Calculated properties

Compound; Space group; Case; Theory; Atomic volume [Å³/atom]; observed
TlAuS2; Pmmm, No. 47; -; HSEsol; 24.9; -
LiErTe2; P3m1; -; r2SCAN+rVV10; 30.5; -
GeF2; P212121; -; r2SCAN+D4; 15.6; volume = 16.73 Å³/atom (diffraction)
KHg3; Fm-3m, No. 225; nonmagnetic calculation; r2SCAN; 29.5; -
LiRuO3; R3c, No. 161; -; r2SCAN; 9.6; -
W2Fe5Al3; I4/m, No. 87; -; r2SCAN; 12.2; -
LiF·2H2O; I-42d; -; r2SCAN+rVV10; 8.5; -
Sr2Cu3O5; Cmmm, No. 65; -; r2SCAN+rVV10; 13.0; -